Formula; Space group; Case; experiment; Theory; Remark; Mean atomic volume [Å3/atom]
Sn5Bi3 intermetallic; #160; -; -; DFT (PBE); -; 31
SiGe5P8; Pm; -; -; DFT (PBEsol); -; 23
silver germanide (Ag5Ge2); #166; -; -; PET-OMat-S (machine-learned potential); -; 19
Au2Se3; Fdd2; -; -; SevenNet-0 (machine-learned potential); doubtful: it relaxed to a cell whose proportions differ from the given one's by over 8%; 26
HfSi4CGe4; #160; at 2.5 GPa; -; AM05; -; 18
ordered MoS0.5SeTe0.5; #156; +0.5% equibiaxial strain in (0001); -; DFT-LDA; -; 20
barium hafnium lead oxide (Ba2HfPbO6); #123; -; -; DFT (PBEsol); -; 15
3C-silicon carbide; -; -; volume = 10.35 Å³/atom (diffraction); Tersoff (force field); -; 10
cobalt zinc nitride (Co3ZnN); #221; -; -; DFT (PBE); -; 10
ordered HgS0.5Se0.5; #160; -; -; DFT (PBEsol); -; 27
h-ScN; P63/mmc; started as P63/mmc; ScN (Fm-3m): volume = 10.94 Å³/atom (diffraction); DFT (PBE); -; 14
ordered In0.8Ga0.2As0.4Sb0.6; #8; +0.75% equibiaxial strain in (100); -; DFT (PBEsol); -; 31
sinoite (disilicon dinitride oxide); -; -1.2% equibiaxial strain in (010); unstrained Si2N2O (Cmc21): volume = 11.76 Å³/atom (diffraction); PET-OMAD-S+D3(BJ) (machine-learned potential); -; 12
PbZr3C2Ge2; #35; -; -; r2SCAN meta-GGA; -; 22
ScB5P6; #38; -; -; GFN1-xTB (tight binding); -; 15
In5As4Sb; I-4m2; -; -; PBE+D4; -; 30
gadolinium gallium aluminum oxide (GdGa2AlO6); #146; -; -; MACE-MPA-0 (machine-learned potential); -; 11
TiTaTe4; P-3m1; -; -; rev-vdW-DF2; -; 27
ThCr2Si2-type BaNi2As2; -; +2.25% equibiaxial strain in (001); -; MACE-MPA-0 (machine-learned potential); -; 21
PbSi5C3Ge3; #156; -; -; GFN1-xTB (tight binding); -; 18
MgZn2PAs; #156; -; -; PET-MAD-S 1.6 (machine-learned potential); -; 18
indium gallium oxide (InGaO3); #8; -0.8% equibiaxial strain in (010); unstrained InGaO3 (P63/mmc): volume = 11.42 Å³/atom (diffraction); DFT (PBEsol); -; 12
SbAsF6; Pm; -; -; PBE+D3(BJ); doubtful; 17
trirutile-type Al2TeO6; -; -; -; DFT (PBE); -; 10
GeSb2Se4; #119; at 0.5 GPa; -; DFT-LDA; -; 25
alpha-cesium chromium trichloride; #194; FM state; CsCrCl3 (P63mc): volume = 28.38 Å³/atom (diffraction); DFT (PBE); -; 29
CrCoCuPb intermetallic; #216; -; -; DFT (PBEsol); -; 14
silver nitrite; #44; +2.4% uniaxial strain parallel to [100]; unstrained AgNO2 (Imm2): volume = 14.10 Å³/atom (diffraction); r2SCAN+D3(BJ); -; 13
Ca2NbPbO6; P4/mmm; -; -; DFT (PBEsol); -; 14
sodium nitrite; #44; -; volume = 13.83 Å³/atom (diffraction); PET-MAD-S 1.6 (machine-learned potential); -; 13
tantalum molybdenum sulfide (TaMoS4); #187; -3.6% equibiaxial strain in (0001); -; PBE+D3(BJ); -; 17
CuInSn intermetallic; #156; -; -; DFT (PBE); -; 22